DFT results

Formula & Space group & System & measured & Theory & Remark & Result \\
\hline
Au1 O2 Y1 & P63/mmc & [11-20] axis strained uniaxially by +1.5% & - & PBEsol & - & length of lattice vector c 11.91 angstrom; theoretical density 8.102 g/cm³; mean distance to the closest neighbouring atom 2.069 angstrom; shortest Y nearest-neighbour distance 2.262 angstrom; largest Y–ligand distance in the first coordination shell 2.276 angstrom; mean transverse strain ε_trans -0.371 % \\
germanium(II) selenide & P63/mmc & (10-10)-plane biaxial strain: -1.2% & unstrained GeSe (Pnma): density 5.6 g/cm³ & r²SCAN & - & length of lattice vector c 6.967 angstrom; theoretical density 5.637 g/cm³; mean distance to the closest neighbouring atom 2.813 angstrom; shortest Se nearest-neighbour distance 2.813 angstrom; largest Se–ligand distance in the first coordination shell 2.842 angstrom; strain perpendicular to the (10-10) plane 1.155 % \\
C4H6N6S3 & C2/c & - & - & r²SCAN+D3(BJ) & doubtful & length of lattice vector c 7.881 angstrom \\
LaY3Ag4O4 & I4mm & -2% biaxial strain in the (100) plane & - & r²SCAN & - & length of lattice vector c 14.81 angstrom; theoretical density 6.737 g/cm³; mean distance to the closest neighbouring atom 2.437 angstrom; shortest Y nearest-neighbour distance 2.208 angstrom; largest Y–ligand distance in the first coordination shell 2.212 angstrom; strain perpendicular to the (100) plane 0.960 % \\
C40 TiSi2 & P6222 & +1% biaxial strain in the (10-10) plane & TiSi2 (P6422): a = 4.69, c = 6.49 Å (film, Bragg-Brentano X-ray diffraction); unstrained TiSi2 (orthorhombic, Fddd): density 4.13 g/cm³ (X-ray density) & r²SCAN & - & length of lattice vector c 6.628 angstrom; theoretical density 4.049 g/cm³; mean distance to the closest neighbouring atom 2.585 angstrom; shortest Si nearest-neighbour distance 2.573 angstrom; largest Si–ligand distance in the first coordination shell 2.784 angstrom; strain perpendicular to the (10-10) plane -0.266 % \\
ordered TaWS3.5Te0.5 & P3m1 & - & - & r²SCAN+D3(BJ) & doubtful & length of lattice vector c 25.25 angstrom \\
TiPt2Al4 & R-3m & -0.75% biaxial strain in the (11-20) plane & - & r²SCAN & - & length of lattice vector c 20.73 angstrom; theoretical density 8.287 g/cm³; mean distance to the closest neighbouring atom 2.540 angstrom; shortest Ti nearest-neighbour distance 2.704 angstrom; largest Ti–ligand distance in the first coordination shell 2.991 angstrom; strain perpendicular to the (11-20) plane 0.777 % \\
C4H12CuN2O4 & P21/c & - & a = 5.452, b = 10.22, c = 7.518 Å (single crystal, 295 K, single-crystal X-ray diffraction, on the paper's own axes) & HSE06+D3 & doubtful: two programs disagree under rVV10 & length of lattice vector c 7.253 angstrom \\